First-principles data

According to SevenNet-0 (machine-learned potential), rhombohedral La3LuO6 (No. 148) (remark: without LO-TO splitting) has a highest zone-center phonon frequency of 541 cm-1. According to GGA-PBEsol, tetragonal BaSrZr2O6 (No. 123) (remark: without LO-TO splitting) has a highest zone-center phonon frequency of 796 cm-1. According to GGA-PBE, hcp Fe (P63/mmc) (remark: doubtful; without LO-TO splitting) has a highest zone-center phonon frequency of 324 cm-1. At the MACE-MPA-0 (machine-learned potential) level, orthorhombic Ba2CaZr3O9 (No. 65) (remark: without LO-TO splitting) shows a highest zone-center phonon frequency of 782 cm-1. At the GGA-PBEsol level, tetragonal SrHfSb2Te2 (No. 99) (remark: without LO-TO splitting) shows a highest zone-center phonon frequency of 154 cm-1. At the PET-OMat-S (machine-learned potential) level, VSiCSn (P3m1) (remark: without LO-TO splitting) shows a highest zone-center phonon frequency of 803 cm-1. At the GGA-PBEsol level, trigonal GeSi3 (No. 156) (remark: without LO-TO splitting) shows a highest zone-center phonon frequency of 489 cm-1. In the lab, Si0.75Ge0.25 (diamond-type random alloy, Fd-3m) shows a highest zone-centre phonon of 502 cm⁻¹ (film, 300 K, Raman scattering). According to GGA-PBE, rock-salt ScN (No. 225) (remark: without LO-TO splitting) has a highest zone-center phonon frequency of 283 cm-1. Experiment gives ScN (Fm-3m) a highest zone-centre phonon of 340.7 cm⁻¹ (film, spectroscopic ellipsometry).